Simulation summary

According to r2SCAN, the barium titanium tin oxide Ba2TiSnO6 [P4/mmm] has a cell volume per atom of 13.5 Å^3/atom. According to r2SCAN, Sr2BiNbO6 [Amm2] has a cell volume per atom of 23.0 Å^3/atom. At the r2SCAN level, the barium tantalum titanium oxide Ba3TaTi2O9 [P4/mmm] shows a cell volume per atom of 13.2 Å^3/atom. According to CHGNet 0.3.0 (machine-learned potential), ordered AlP0.5As0.5 [P3m1] has a cell volume per atom of 22.0 Å^3/atom. According to PET-OMat-S (machine-learned potential), intermetallic MnFeCo2 [P4mm] (+0.5% axial strain in the [100] direction) has a cell volume per atom of 10.9 Å^3/atom. According to PET-MAD-S 1.6 (machine-learned potential), ordered Ga0.5Al1.5BP3 [Cm] (biaxially strained by -4.5% in the (100) plane) has a cell volume per atom of 16.2 Å^3/atom. At the r²SCAN+D4 level, arsenic(V) fluoride (AsF5) [I4/m] (biaxially strained by -1.6% in the (001) plane) shows a cell volume per atom of 12.2 Å^3/atom. When unstrained AsF5 (P63/mmc) is measured, the volume is 15.42 Å³/atom (diffraction). At the LDA level, ordered Al1.5Ga0.5Se3 [R3] shows a cell volume per atom of 20.2 Å^3/atom. According to r2SCAN, VMoN2 [P-3m1] (+3% uniaxial strain along [0001]) has a cell volume per atom of 9.5 Å^3/atom. At the GFN1-xTB (tight binding) level, ordered Ga0.75Al0.25N [Cm] shows a cell volume per atom of 12.8 Å^3/atom. At the rev-vdW-DF2 level, PbSiCSn [P3m1] shows a cell volume per atom of 21.5 Å^3/atom. According to PBE, the lead titanium niobium selenide Pb2TiNbSe6 [P-3m1] has a cell volume per atom of 26.0 Å^3/atom. At the PBE level, Sn2Ge2TeO [P4mm] shows a cell volume per atom of 23.1 Å^3/atom. According to MACE-MPA-0 (machine-learned potential), YCuOS [Pmm2] (at 20 GPa) has a cell volume per atom of 14.6 Å^3/atom. At the LDA level, B2 NiAl [Pm-3m] (+0.8% biaxial strain in the (111) plane) shows a cell volume per atom of 11.5 Å^3/atom. Experiment gives unstrained NiAl (Pm-3m) a volume of 11.96 Å³/atom (diffraction). At the PBE level, tetragonal SRO327 (biaxially strained by -0.75% in the (100) plane) shows a cell volume per atom of 13.3 Å^3/atom. In experiments on unstrained Sr3Ru2O7 (I4/mmm), the volume is 12.96 Å³/atom (diffraction).